Relaxed structures from a DFT study of Ta on Ba's site in BaTiO3 (R3m)

They can include metastable forms and reference structures, such as a clean host or a free molecule. Learned potentials proposed many of the starting structures, and made any amorphous part.

A periodic cell (Ba11O36TaTi12, charge +3), relaxed in r2SCAN with forces of up to 0.21 eV/Å left:
60
Lattice="-5.6797 6.5584 -4.6628 2.8399 8.198 4.6628 5.6797 6.5584 -4.6628" pbc="T T T"
Ba 0.09 9.882 -6.986
O -1.441 12.267 -6.94
O 1.399 12.395 -6.894
Ti -0.009 13.125 -5.993
Ti 2.878 8.005 -5.68
Ba 2.827 11.514 -4.669
Ba 0.001 6.539 -4.643
O -1.533 9.019 -4.587
O 1.341 8.99 -4.618
O -0.009 11.42 -4.597
Ba -2.847 11.475 -4.627
O 4.247 13.939 -4.604
O 1.488 14.031 -4.566
Ba 0.017 16.394 -4.639
O 2.924 16.496 -4.577
O 2.727 6.541 -4.523
O 4.027 9.138 -4.489
Ti 5.496 9.715 -3.582
Ti 2.906 14.7 -3.568
Ti -2.783 4.876 -3.456
Ti 2.945 4.911 -3.483
Ti 0.126 9.893 -3.516
Ba 0.138 13.056 -2.418
Ba -0.006 3.277 -2.309
O -1.457 5.772 -2.336
Ba -2.876 8.207 -2.343
Ba 2.809 8.184 -2.29
O 1.409 10.612 -2.32
O -4.162 10.688 -2.259
O 2.879 13.122 -2.283
Ba 5.725 13.067 -2.31
O -1.355 15.429 -2.265
O 1.505 15.649 -2.254
O 4.476 15.574 -2.262
O 2.762 3.265 -2.227
O 1.351 5.756 -2.2
O -0.029 8.158 -2.238
O 5.607 8.211 -2.158
O 4.23 10.661 -2.208
O -1.418 10.772 -2.192
O -2.782 13.321 -2.113
Ti -0.006 6.582 -1.258
Ti -2.842 11.397 -1.183
Ti 2.954 11.522 -1.164
Ti 0.252 16.451 -1.22
Ta -2.177 14.717 -0.699
O -0.223 14.834 -0.097
O 0.91 1.904 0.017
Ba 0.017 9.837 0.008
O 1.285 12.362 -0.006
O -1.677 12.859 0.041
O 0.012 4.736 0.098
O 4.192 7.337 0.065
O 1.387 7.387 0.138
O 2.79 9.813 0.14
O 4.172 12.284 0.055
O 6.972 12.301 0.089
Ti 2.861 8.139 0.999
O -0.019 11.554 2.245
O 1.749 8.955 2.978

A periodic cell (Ba11O36TaTi12, charge +3), relaxed in r2SCAN with forces of up to 0.23 eV/Å left:
60
Lattice="-5.6797 6.5584 -4.6628 2.8399 8.198 4.6628 5.6797 6.5584 -4.6628" pbc="T T T"
Ta 0.292 12.337 -8.709
O -1.166 12.418 -7.274
O 1.306 12.185 -7.072
O 0.052 14.757 -7.089
O 2.85 9.814 -6.962
O -2.781 9.885 -6.991
Ba -0.038 9.634 -6.835
Ti -2.907 8.223 -5.826
Ti 2.967 8.069 -5.733
Ti -0.061 13.104 -5.622
O 2.77 6.602 -4.663
O -3.749 6.682 -4.7
O 4.215 9.016 -4.657
O -0.106 11.486 -4.688
O 1.353 13.889 -4.678
Ba 0.005 6.523 -4.635
O -1.569 8.91 -4.599
O 1.337 9.031 -4.592
Ba 2.817 11.444 -4.629
Ba -2.857 11.485 -4.594
O 4.196 13.96 -4.64
O 2.729 16.455 -4.619
O 1.67 19.213 -4.64
Ti 2.754 4.892 -3.474
Ti 5.675 9.671 -3.535
Ti 0.035 9.714 -3.438
Ti 2.927 14.653 -3.438
Ti -2.685 4.723 -3.343
O -1.509 5.763 -2.388
Ba 0.026 3.266 -2.313
O 1.49 5.741 -2.315
Ba -2.875 8.145 -2.304
O -0.039 8.226 -2.327
Ba 2.857 8.156 -2.307
O 1.37 10.669 -2.331
O 4.186 10.667 -2.307
O 7.067 10.717 -2.269
Ba -0.05 13.104 -2.254
O 2.799 13.142 -2.338
Ba 5.691 13.081 -2.283
O 4.187 15.535 -2.336
O -1.484 10.684 -2.231
O 1.234 15.523 -2.153
Ti -2.895 11.31 -1.191
Ti 2.822 11.334 -1.228
Ti 0.054 6.539 -1.041
O 1.352 2.674 -0.014
O -0.082 5.003 -0.04
O 1.345 7.372 -0.007
O 4.227 7.379 -0.047
Ba -0.027 9.803 0.025
Ba 5.647 9.811 0.008
O 2.758 9.923 -0.043
O 4.367 12.32 0.042
O 1.326 12.372 0.011
O -1.55 12.377 0.169
Ti 2.844 8.193 1.355
O 4.185 9.122 2.185
O 1.37 9.016 2.35
O 2.875 6.658 2.356

A periodic cell (Ba11O36TaTi12, charge +3), relaxed in r2SCAN with forces of up to 0.24 eV/Å left:
60
Lattice="-5.6797 6.5584 -4.6628 2.8399 8.198 4.6628 5.6797 6.5584 -4.6628" pbc="T T T"
O -2.763 9.923 -6.969
Ba -0.045 9.924 -7.016
O 2.899 9.814 -6.885
O 1.484 12.337 -6.92
O 0.152 14.841 -6.765
Ti 0.082 13.153 -6.026
Ba -2.808 11.513 -4.678
Ba 2.848 11.503 -4.657
Ba -0.018 6.546 -4.633
O -2.801 6.585 -4.63
O -1.292 9.04 -4.576
O 1.521 9.023 -4.582
O 0.018 11.459 -4.628
O 1.47 13.955 -4.566
O 4.278 13.956 -4.609
O 2.792 16.532 -4.645
O 4.8 8.306 -4.504
O -4.041 9.114 -4.544
Ti -0.026 9.92 -3.587
Ti 5.893 9.713 -3.541
Ti 2.728 14.679 -3.457
Ti 2.691 4.834 -3.408
O 4.391 5.932 -2.466
Ba 5.552 12.982 -2.423
Ba -0.033 3.272 -2.293
O 1.477 5.761 -2.298
Ba -2.771 8.205 -2.294
Ba 2.878 8.208 -2.319
O 1.407 10.701 -2.25
O -1.45 10.771 -2.289
Ba -0.037 13.145 -2.313
O 2.824 13.158 -2.282
O 1.419 15.611 -2.293
O 4.218 15.653 -2.308
O -1.348 5.78 -2.249
O 0.052 8.181 -2.218
O 4.145 10.635 -2.237
Ti 5.431 16.473 -1.283
Ti -0.073 6.644 -1.217
Ti 2.788 11.406 -1.213
Ti -0.054 16.304 -1.15
Ti -2.814 11.413 -1.141
Ta 7.638 14.611 -0.462
O 5.754 14.726 -0.089
Ba -0.023 9.847 0.003
Ba 5.653 9.851 0.038
O 7.21 12.672 0.03
O -0.069 4.68 0.094
O 1.456 7.333 0.146
O 4.213 7.408 0.13
O 2.765 9.837 0.108
O -1.362 12.313 0.098
O 1.396 12.347 0.089
O 4.308 12.307 0.075
Ti 2.845 8.187 1.067
Ti -0.039 13.153 1.05
O 1.461 4.221 2.39
O 1.367 8.919 2.55
O 4.282 9.152 2.45
O 2.824 6.928 2.735

A periodic cell (Ba25O78TaTi26, charge +3), relaxed in r2SCAN:
130
Lattice="-2.8399 11.4772 -4.6628 -8.5196 -1.6396 -9.3255 -5.6797 6.5584 9.3255" pbc="T T T"
O -9.887 4.146 -11.566
O -9.952 9.11 -11.524
Ti -11.382 9.862 -10.638
O -8.466 3.2 -9.278
Ba -8.518 8.21 -9.307
O -9.935 5.751 -9.239
O -11.341 8.173 -9.222
O -12.797 10.671 -9.211
O -9.881 10.707 -9.213
O -7.095 10.66 -9.249
O -14.163 13.094 -9.24
Ti -11.327 6.579 -8.252
Ti -8.497 11.462 -8.265
Ti -8.642 1.548 -8.204
O -7.014 2.441 -6.96
Ba -8.493 4.916 -7.002
Ba -11.318 9.841 -7.003
Ba -5.642 9.843 -6.952
O -9.908 2.491 -6.894
O -11.334 4.891 -6.894
O -5.657 4.903 -6.906
O -12.798 7.399 -6.866
O -9.88 7.404 -6.895
O -7.079 7.41 -6.901
O -8.475 9.832 -6.894
O -12.69 12.3 -6.893
O -9.881 12.32 -6.875
O -8.57 0.045 -6.845
Ti -11.325 3.278 -5.936
Ti -5.671 3.275 -5.936
Ti -8.459 8.211 -5.91
Ti -11.271 13.107 -5.927
Ba -8.476 1.649 -4.656
Ba -11.295 6.574 -4.673
Ba -5.629 6.561 -4.664
O -5.636 1.624 -4.557
O -9.868 4.133 -4.565
O -7.075 4.105 -4.592
O -4.179 4.168 -4.559
O -8.466 6.543 -4.572
O -12.766 9.034 -4.573
O -7.072 9.056 -4.559
O -4.329 9.093 -4.596
Ba -14.164 11.47 -4.65
O -11.349 11.46 -4.556
Ba -8.505 11.468 -4.637
O -12.926 14.02 -4.593
O -15.872 14.508 -4.628
O -9.968 9.04 -4.547
O -5.762 11.515 -4.496
O -9.931 13.957 -4.544
Ti -8.437 4.933 -3.611
Ti -5.622 9.839 -3.56
Ti -11.324 9.86 -3.577
Ti -2.796 4.788 -3.47
Ti -14.152 14.755 -3.433
Ba -11.187 3.208 -2.394
Ba -5.614 3.268 -2.327
O -2.748 3.302 -2.287
O -12.675 5.596 -2.252
O -7.032 5.756 -2.253
Ba -14.174 8.189 -2.308
Ba -8.441 8.243 -2.333
Ba -2.839 8.246 -2.328
Ba -11.351 13.126 -2.327
Ba -5.707 13.103 -2.259
O -14.268 13.181 -2.348
O -12.81 15.627 -2.33
O -4.017 0.85 -2.226
O -8.453 3.247 -2.227
O -9.889 5.781 -2.232
O -4.247 5.778 -2.235
O -11.407 8.168 -2.202
O -5.658 8.192 -2.242
O -12.809 10.716 -2.236
O -9.929 10.67 -2.23
O -7.141 10.692 -2.183
O -4.251 10.676 -2.229
O -8.526 13.11 -2.222
Ti -5.644 6.566 -1.264
Ti -11.114 6.636 -1.193
Ti -14.199 11.403 -1.202
Ti -8.525 11.49 -1.236
Ti -2.793 1.54 -1.008
Ta -13.535 4.887 -0.704
Ba -8.453 4.922 0.008
O -11.575 4.982 -0.041
Ba -2.855 4.96 0.012
O -13.207 6.882 -0.002
Ba -11.338 9.882 0.019
Ba -5.655 9.858 0.017
Ba -8.499 14.728 0.012
O -4.291 2.466 0.079
O -5.672 4.892 0.1
O -10.003 7.376 0.093
O -7.148 7.405 0.098
O -4.23 7.414 0.1
O -8.531 9.817 0.119
O -12.758 12.342 0.073
O -9.968 12.321 0.102
O -7.076 12.337 0.147
O -11.368 14.743 0.069
O -1.582 2.617 0.214
Ti -5.666 3.281 1.093
Ti -11.369 13.14 1.064
Ti -5.642 13.125 1.088
Ti -8.409 8.286 1.172
Ba -11.381 6.573 2.332
Ba -5.647 6.574 2.298
O -7.125 4.133 2.443
O -4.21 4.112 2.418
O -8.513 6.526 2.439
O -9.928 9.035 2.438
O -7.091 9.017 2.412
Ba -8.506 11.514 2.373
O -5.668 11.454 2.447
O -9.857 14.052 2.403
O -7.068 14.079 2.476
O -8.421 16.638 2.536
Ti -8.5 4.951 3.43
Ti -5.612 9.892 3.456
Ti -8.504 14.702 3.512
O -4.266 5.734 4.716
Ba -8.526 8.216 4.672
O -7.098 10.706 4.748
O -8.443 13.292 4.727
O -7.092 5.754 4.797
O -5.692 8.171 4.833
Ti -5.622 6.506 5.646
O -6.74 7.33 7.701

A periodic cell (Ba25O78TaTi26, charge +3), relaxed in r2SCAN with forces of up to 0.14 eV/Å left:
130
Lattice="-2.8399 11.4772 -4.6628 -8.5196 -1.6396 -9.3255 -5.6797 6.5584 9.3255" pbc="T T T"
O -9.947 4.108 -11.571
O -9.913 9.013 -11.57
Ti -11.325 9.853 -10.639
Ba -8.547 8.178 -9.329
O -7.092 10.647 -9.26
O -8.59 3.065 -9.235
O -9.949 5.715 -9.227
O -11.354 8.141 -9.235
O -9.898 10.643 -9.221
O -12.8 10.682 -9.223
O -14.209 13.093 -9.236
Ti -11.36 6.542 -8.252
Ti -8.313 1.544 -8.178
Ti -8.603 11.491 -8.236
Ba -5.829 9.729 -7.066
Ba -8.534 4.862 -7
Ba -11.368 9.833 -7
O -10.006 2.402 -6.939
O -7.075 2.461 -6.923
O -11.367 4.867 -6.894
O -5.65 4.891 -6.895
O -7.127 7.333 -6.927
O -9.929 7.366 -6.897
O -8.527 9.778 -6.894
O -12.769 12.315 -6.898
O -9.959 12.29 -6.923
O -8.42 0.024 -6.794
Ti -11.345 3.231 -5.934
Ti -5.638 3.285 -5.895
Ti -8.581 8.163 -5.899
Ti -11.418 13.124 -5.892
Ta -3.672 11.363 -5.198
Ba -11.371 6.539 -4.662
O -5.56 11.442 -4.74
Ba -14.185 11.487 -4.651
O -5.683 1.602 -4.579
Ba -8.524 1.655 -4.645
O -9.921 4.095 -4.587
O -7.132 4.122 -4.567
O -4.239 4.114 -4.553
O -8.532 6.533 -4.575
Ba -5.722 6.521 -4.641
O -12.765 9.014 -4.568
O -9.949 9.005 -4.572
O -7.005 9.021 -4.587
O -4.091 9.469 -4.562
O -11.357 11.427 -4.562
Ba -8.582 11.447 -4.638
O -15.552 13.919 -4.556
O -12.764 13.935 -4.578
O -9.858 13.946 -4.565
Ti -8.568 4.91 -3.586
Ti -2.834 4.934 -3.554
Ti -11.392 9.8 -3.577
Ti -14.261 14.809 -3.598
Ti -5.793 9.747 -3.381
O -4.286 0.84 -2.264
Ba -11.374 3.296 -2.301
Ba -5.761 3.295 -2.335
O -10 5.731 -2.256
Ba -14.195 8.186 -2.305
Ba -8.561 8.163 -2.312
O -5.616 8.236 -2.318
Ba -2.831 8.236 -2.31
O -7.056 10.679 -2.317
O -4.218 10.763 -2.266
Ba -11.41 13.107 -2.332
O -8.5 13.108 -2.253
Ba -5.652 13.103 -2.318
O -2.787 3.235 -2.224
O -8.523 3.251 -2.232
O -4.285 5.748 -2.232
O -7.071 5.783 -2.223
O -11.361 8.155 -2.248
O -12.81 10.634 -2.233
O -9.879 10.681 -2.227
O -14.197 13.047 -2.212
O -12.725 15.585 -2.23
O -12.872 5.78 -2.111
Ti -14.223 11.469 -1.266
Ti -3.084 1.7 -1.237
Ti -5.676 6.439 -1.163
Ti -11.419 6.534 -1.22
Ti -8.592 11.514 -1.173
Ba -8.546 4.915 0.006
Ba -2.839 4.931 0.031
Ba -11.329 9.835 -0.011
Ba -5.655 9.847 0.023
Ba -8.534 14.734 0.034
O -0.917 1.769 0.096
O -4.149 2.425 0.072
O -11.328 4.89 0.085
O -5.664 4.913 0.061
O -12.597 7.448 0.145
O -9.84 7.395 0.101
O -7.071 7.413 0.087
O -4.228 7.376 0.087
O -8.479 9.831 0.074
O -12.749 12.248 0.104
O -9.914 12.292 0.08
O -7.066 12.312 0.086
O -11.366 14.666 0.087
Ti -8.481 8.208 1.061
Ti -11.44 13.095 1.107
Ti -5.652 13.117 1.059
Ti -5.796 3.288 1.234
Ba -11.309 6.538 2.339
Ba -5.672 6.56 2.346
Ba -8.509 11.493 2.341
O -7.067 4.068 2.383
O -4.255 4.099 2.424
O -8.476 6.509 2.441
O -9.953 9.04 2.439
O -7.081 9.043 2.44
O -4.3 9.03 2.432
O -5.695 11.47 2.437
O -7.177 14.05 2.432
O -9.914 14.068 2.497
O -8.558 16.664 2.706
Ti -5.679 9.853 3.403
Ti -8.595 4.957 3.462
Ti -8.499 14.722 3.516
Ba -8.524 8.2 4.652
O -7.064 5.696 4.79
O -4.297 5.728 4.81
O -5.715 8.168 4.792
O -7.152 10.715 4.77
O -8.571 13.177 4.764
Ti -5.669 6.545 5.71
O -7.163 7.221 7.152

A periodic cell (Ba25O78TaTi26, charge +3), relaxed in r2SCAN:
130
Lattice="-2.8399 11.4772 -4.6628 -8.5196 -1.6396 -9.3255 -5.6797 6.5584 9.3255" pbc="T T T"
Ta -11.012 9.039 -13.322
O -10.022 8.901 -11.663
O -9.884 4.118 -11.532
Ti -11.36 9.839 -10.241
O -11.39 8.236 -9.296
O -9.95 10.608 -9.293
O -12.767 10.652 -9.304
O -8.527 3.334 -9.228
O -9.946 5.78 -9.185
Ba -8.507 8.185 -9.218
O -7.12 10.635 -9.204
O -14.183 13.147 -9.22
Ti -8.446 1.479 -8.138
Ti -11.355 6.408 -8.081
Ti -8.37 11.526 -8.115
O -8.427 -0.001 -7.012
O -7.066 2.476 -6.871
Ba -8.509 4.871 -6.921
O -5.645 4.888 -6.859
O -11.336 4.955 -6.898
O -12.771 7.421 -6.883
O -9.883 7.404 -6.863
O -7.082 7.356 -6.867
Ba -11.338 9.818 -6.906
O -8.491 9.783 -6.856
Ba -5.617 9.843 -6.895
O -12.724 12.309 -6.882
O -9.952 12.278 -6.871
O -9.962 2.471 -6.849
Ti -5.654 3.259 -5.873
Ti -8.52 8.187 -5.856
Ti -11.321 13.091 -5.888
Ti -11.345 3.138 -5.771
Ba -8.488 1.633 -4.607
Ba -11.329 6.534 -4.606
Ba -5.68 6.51 -4.576
O -3.952 9.352 -4.587
Ba -14.176 11.42 -4.581
Ba -8.485 11.463 -4.605
O -5.692 11.538 -4.615
O -12.835 13.988 -4.57
O -5.676 1.589 -4.543
O -9.9 4.116 -4.504
O -7.11 4.112 -4.512
O -4.222 4.111 -4.536
O -8.508 6.532 -4.491
O -12.72 9.046 -4.538
O -9.908 9.035 -4.528
O -6.939 9.031 -4.544
O -11.341 11.457 -4.516
O -9.893 13.939 -4.512
O -15.692 13.993 -4.421
Ti -8.498 4.884 -3.527
Ti -11.344 9.827 -3.538
Ti -2.822 4.762 -3.445
Ti -5.724 9.804 -3.378
Ti -14.007 14.577 -3.283
O -3.959 10.79 -2.565
O -12.773 5.853 -2.375
O -4.265 0.799 -2.27
Ba -5.641 3.237 -2.273
O -2.818 3.317 -2.265
Ba -14.187 8.174 -2.279
Ba -8.509 8.175 -2.263
O -5.556 8.27 -2.269
Ba -11.288 13.086 -2.251
Ba -5.632 13.094 -2.274
O -12.844 15.601 -2.29
O -8.477 3.248 -2.188
Ba -11.332 3.279 -2.241
O -4.285 5.737 -2.179
O -7.055 5.777 -2.176
O -11.322 8.178 -2.208
O -12.758 10.663 -2.189
O -9.833 10.677 -2.189
O -6.954 10.661 -2.229
O -14.136 13.119 -2.221
O -8.47 13.087 -2.196
O -10.024 5.702 -2.079
Ba -2.836 8.008 -2.119
Ti -11.404 6.607 -1.193
Ti -5.669 6.432 -1.11
Ti -14.167 11.304 -1.094
Ti -8.568 11.518 -1.112
Ti -2.653 1.519 -1.046
O -4.284 2.494 0.133
O -1.407 2.484 0.073
Ba -8.474 4.899 0.077
O -5.681 4.924 0.118
Ba -2.812 4.856 0.099
O -12.192 4.989 0.055
O -7.114 7.386 0.121
O -12.776 7.553 0.066
Ba -11.326 9.834 0.066
O -8.506 9.78 0.122
Ba -5.684 9.789 0.108
O -12.721 12.303 0.142
O -9.882 12.294 0.111
O -7.045 12.315 0.14
O -11.363 14.698 0.132
Ba -8.499 14.764 0.074
O -9.951 7.314 0.157
O -4.232 7.38 0.154
Ti -8.506 8.164 1.138
Ti -5.647 3.217 1.154
Ti -11.412 13.128 1.167
Ti -5.734 13.044 1.267
Ba -11.343 6.543 2.402
Ba -5.648 6.522 2.433
O -7.064 9.04 2.428
Ba -8.514 11.423 2.411
O -5.644 11.549 2.389
O -7.135 4.09 2.477
O -4.228 4.113 2.466
O -8.501 6.522 2.464
O -9.948 9.011 2.467
O -9.901 13.998 2.485
O -7.07 13.971 2.46
O -8.415 16.498 2.469
Ti -5.666 9.701 3.538
Ti -8.53 14.613 3.539
Ti -8.383 4.986 3.57
Ba -8.476 8.177 4.727
O -5.69 8.263 4.698
O -7.12 5.709 4.761
O -4.283 5.771 4.784
O -7.107 10.712 4.762
O -8.537 13.202 4.754
Ti -5.549 6.499 6.003
O -7.11 7.404 7.07

A periodic cell (Ba11O36TaTi12, charge +3), relaxed in HSE06 with forces of up to 0.10 eV/Å left:
60
Lattice="-5.6797 6.5584 -4.6628 2.8399 8.198 4.6628 5.6797 6.5584 -4.6628" pbc="T T T"
Ba 0.123 9.894 -6.991
O -1.464 12.26 -6.93
O 1.363 12.434 -6.868
Ti -0.068 13.126 -6.041
Ba 2.827 11.514 -4.699
Ba 0.027 16.393 -4.665
O -1.546 9.023 -4.59
O 1.307 8.987 -4.603
O -0.005 11.414 -4.592
O 4.252 13.937 -4.586
O 2.968 16.492 -4.552
O 2.72 6.525 -4.502
O 3.971 9.141 -4.475
O 1.528 14.064 -4.534
Ti 5.44 9.681 -3.617
Ti 2.919 14.732 -3.613
Ti 0.148 9.913 -3.539
Ba -2.904 8.211 -2.367
Ba 0.157 13.043 -2.433
Ba -0.012 3.273 -2.326
O -1.464 5.804 -2.337
Ba 2.768 8.182 -2.279
O 1.414 10.616 -2.326
Ba 5.737 13.03 -2.333
O 2.891 13.094 -2.264
O -1.336 15.429 -2.274
O 2.752 3.254 -2.224
O 1.316 5.766 -2.176
O -0.039 8.16 -2.23
O -4.103 10.719 -2.208
O 4.218 10.659 -2.19
O -1.404 10.789 -2.172
O 4.526 15.569 -2.237
O 1.536 15.665 -2.238
O 5.57 8.221 -2.146
O -2.776 13.329 -2.092
Ti -0.029 6.606 -1.301
Ti -2.793 11.398 -1.185
Ti 2.973 11.542 -1.202
Ti 0.29 16.457 -1.237
Ti 5.74 16.134 -0.999
Ta -2.144 14.723 -0.714
O -0.217 14.868 -0.115
O 0.832 1.876 0.025
Ba 2.82 4.902 0.025
Ba 0.049 9.836 0
O 1.271 12.39 -0.004
Ba 2.863 14.722 0.013
O 0.005 4.675 0.118
O 4.187 7.325 0.074
O 4.174 12.273 0.064
O 6.955 12.299 0.122
O -1.66 12.888 0.051
O 1.402 7.376 0.158
O 2.795 9.78 0.162
Ti 2.866 8.126 0.99
Ti 0.063 13.078 1.187
Ti 5.772 13.072 1.158
O -0.036 11.608 2.21
O 1.737 8.958 2.987

A periodic cell (Ba11O36TaTi12, charge +2, net moment 1 μB), relaxed in HSE06 with forces of up to 0.14 eV/Å left:
60
Lattice="-5.6797 6.5584 -4.6628 2.8399 8.198 4.6628 5.6797 6.5584 -4.6628" pbc="T T T"
Ba 0.088 9.914 -7.007
O -1.39 12.315 -6.887
O 1.403 12.434 -6.858
O -2.939 9.765 -6.822
Ti -0.047 13.137 -6.028
Ba 2.818 11.516 -4.691
O 2.717 6.605 -4.551
O 1.3 9.007 -4.621
O -0.005 11.421 -4.579
Ba -2.839 11.458 -4.635
O 4.253 13.926 -4.6
Ba 0.03 16.397 -4.649
O 2.959 16.491 -4.568
O -1.534 9.017 -4.548
O 3.985 9.152 -4.49
O 1.527 14.075 -4.521
Ti 5.448 9.687 -3.606
Ti 2.934 14.71 -3.581
Ti -2.79 4.894 -3.477
Ti 0.128 9.909 -3.544
Ba 0.151 13.04 -2.431
O -1.44 5.789 -2.334
Ba -2.897 8.217 -2.339
Ba 2.786 8.172 -2.298
O 1.399 10.603 -2.326
Ba 5.731 13.042 -2.309
O 2.879 13.106 -2.289
O -1.321 15.411 -2.266
O 4.49 15.569 -2.284
O 1.34 5.749 -2.192
O -0.022 8.14 -2.219
O -4.122 10.704 -2.247
O 4.213 10.661 -2.208
O -1.417 10.796 -2.163
O 1.541 15.661 -2.22
O 5.588 8.257 -2.142
O -2.779 13.328 -2.103
Ti -0.016 6.586 -1.296
Ti -2.856 11.397 -1.168
Ti 2.96 11.526 -1.196
Ti 0.289 16.444 -1.216
Ti 5.719 16.157 -1.017
Ta -2.161 14.721 -0.719
O -0.223 14.864 -0.084
O 0.829 1.874 0.021
Ba 0.03 9.834 -0.01
O 4.118 12.248 0.026
O 1.257 12.395 -0.011
O -1.656 12.892 0.048
Ba 2.874 14.729 0.004
O 0.014 4.687 0.103
O 4.184 7.342 0.086
O 6.994 12.254 0.07
O 1.401 7.361 0.158
O 2.779 9.781 0.155
Ti 2.848 8.13 0.993
Ti 5.752 13.056 1.174
O -0.047 11.61 2.203
Ba 2.827 11.46 2.338
O 1.753 8.97 2.944

A periodic cell (Ba11O36TaTi12, charge +3), relaxed in DD-RSH-CAM:
60
Lattice="-5.6797 6.5584 -4.6628 2.8399 8.198 4.6628 5.6797 6.5584 -4.6628" pbc="T T T"
Ba 0.144 9.893 -6.983
O 1.348 12.45 -6.874
Ti -0.091 13.113 -6.051
Ba 2.816 11.527 -4.71
Ba 0.032 16.386 -4.677
O -1.553 9.028 -4.606
O 1.288 8.986 -4.586
O -0.005 11.415 -4.593
O 4.277 13.938 -4.588
O 2.715 6.504 -4.487
O 3.921 9.126 -4.484
O 1.57 14.088 -4.516
O 3.003 16.497 -4.546
Ti 5.381 9.642 -3.613
Ti 2.95 14.754 -3.613
Ti 0.143 9.919 -3.534
Ba -2.921 8.225 -2.365
Ba 0.17 13.051 -2.446
O 4.205 5.695 -2.259
O -1.473 5.83 -2.344
Ba 2.742 8.176 -2.268
O 1.414 10.625 -2.328
Ba 5.746 13.012 -2.347
O 2.909 13.083 -2.262
O -1.341 15.444 -2.276
O 2.754 3.25 -2.232
O 1.289 5.766 -2.166
O -0.045 8.174 -2.232
O 4.208 10.643 -2.193
O -4.076 10.738 -2.174
O -1.392 10.8 -2.166
O 4.538 15.567 -2.222
O 1.556 15.668 -2.245
O 5.547 8.216 -2.138
O -2.763 13.337 -2.101
Ti -0.052 6.631 -1.313
Ti 0.314 16.447 -1.254
Ti -2.77 11.41 -1.176
Ti 2.974 11.548 -1.212
Ti 5.75 16.089 -0.968
Ta -2.145 14.734 -0.725
O -0.211 14.894 -0.133
O 0.769 1.834 0.049
Ba 2.8 4.897 0.026
Ba 0.068 9.845 0.011
O 1.285 12.409 -0.011
O -1.641 12.912 0.039
Ba 2.872 14.72 0.01
O -0.004 4.617 0.14
O 4.194 7.315 0.068
O 4.187 12.259 0.06
O 6.965 12.293 0.137
O 1.413 7.378 0.155
O 2.798 9.764 0.168
Ti 2.877 8.114 0.983
Ti 5.774 13.037 1.165
Ti 0.066 13.103 1.164
O -0.045 11.657 2.174
Ba 2.819 11.472 2.333
O 1.728 8.942 3.002

A periodic cell (Ba11O36TaTi12, charge +2, net moment 1 μB), relaxed in DD-RSH-CAM with forces of up to 0.10 eV/Å left:
60
Lattice="-5.6797 6.5584 -4.6628 2.8399 8.198 4.6628 5.6797 6.5584 -4.6628" pbc="T T T"
Ba 0.11 9.922 -7.007
O -1.39 12.308 -6.88
O 1.393 12.452 -6.853
O -2.931 9.748 -6.816
Ti -0.061 13.141 -6.03
O -3.061 6.692 -4.755
Ba 2.822 11.521 -4.702
Ba 0.019 16.402 -4.656
O 2.717 6.6 -4.555
O -1.522 9.011 -4.558
O 1.293 9.004 -4.611
O 0.004 11.413 -4.573
Ba -2.841 11.456 -4.633
O 4.263 13.931 -4.596
O 2.968 16.485 -4.558
O 3.958 9.144 -4.496
O 1.542 14.083 -4.513
Ti 5.415 9.668 -3.611
Ti 2.94 14.726 -3.588
Ti -2.791 4.913 -3.486
Ti 0.128 9.907 -3.545
Ba 0.145 13.032 -2.432
O -1.442 5.808 -2.338
Ba -2.898 8.228 -2.337
Ba 2.775 8.165 -2.294
O 1.399 10.603 -2.328
Ba 5.732 13.025 -2.314
O 2.885 13.095 -2.293
O -1.324 15.419 -2.258
O 4.505 15.573 -2.269
O 1.327 5.754 -2.189
O -0.018 8.141 -2.222
O 4.202 10.643 -2.22
O -4.104 10.715 -2.22
O -1.42 10.802 -2.152
O 1.558 15.656 -2.225
O 5.575 8.255 -2.138
O -2.779 13.342 -2.099
Ti -0.03 6.6 -1.301
Ti 2.955 11.527 -1.223
Ti 0.316 16.435 -1.221
Ti -2.856 11.409 -1.15
Ti 5.735 16.141 -1.004
Ta -2.156 14.732 -0.723
O 0.78 1.844 0.038
Ba 0.036 9.847 -0.011
O 4.109 12.225 0.004
O 1.254 12.414 -0.012
O -1.642 12.924 0.045
Ba 2.886 14.71 0.003
O 0.012 4.653 0.119
O 4.188 7.341 0.09
O 7.013 12.245 0.074
O 1.409 7.358 0.157
O 2.777 9.762 0.155
Ti 2.852 8.123 0.992
Ti 5.746 13.049 1.172
O -0.055 11.643 2.185
Ba 2.828 11.466 2.331
O 1.747 8.966 2.942
